Task: estimate the DFT (r2SCAN) result for a neutral Se vacancy in AgGaSnSe4 (space group I-4).
Answer: vacancy-induced Δμ_tot 0.00 Bohr magnetons

Q: What does DFT (r2SCAN) give for BiInO4 (space group No. 13)?
A: The density ρ is 8.21 g cm⁻³, the decomposition energy (negative if stable) is 31 meV atom⁻¹ and the cohesive energy Ec is 3.94 eV/atom.

In the lab, BaTb2NiO5 (Immm) shows a volume of 13.90 Å³/atom (diffraction).
Task: estimate the r2SCAN+U result for BaTb2NiO5 (space group No. 71).
Answer: mean atomic volume 13.8 A^3/atom

Q: What does DFT (r2SCAN) give for a BaPd3Ga2(11-22) slab (space group No. 191)?
A: The surface energy is 1.08 J m-2.

Task: estimate the hybrid DFT (HSE06) result for FeSn(BO3)2 (space group No. 148) (remark: the magnetic order is undecided).
Answer: magnetization M 0.00 Bohr magnetons per atom

Task: estimate the DFT (r2SCAN) result for an Y2In(010) slab (space group No. 62).
Answer: electron work function 3.49 eV

Task: estimate the DFT (r2SCAN) result for a ZrCoCu(010) slab (space group No. 74).
Answer: surface energy 2.09 J m-2

Q: What does DFT (r2SCAN) give for a LiNiNbO4(100) slab (space group No. 95)?
A: The surface energy is 1.05 J m-2.

Task: estimate the DFT (r2SCAN) result for Gd3ScMo6O24 (space group No. 1).
Answer: K0 67 GPa

Task: estimate the r2SCAN+rVV10 result for MgTaO4 (space group P-1).
Answer: mean atomic volume 11.8 A^3/atom

Task: estimate the DFT (r2SCAN) result for PbBe35(CN2)36 (space group No. 121).
Answer: density ρ 2.34 g cm⁻³, decomposition energy (negative if stable) 67 meV atom⁻¹ and cohesive energy Ec 5.74 eV/atom

Task: estimate the r2SCAN+D4 result for HgZn7P8Se8S16 (space group No. 5).
Answer: shear modulus G 16 GPa and E-modulus 40 GPa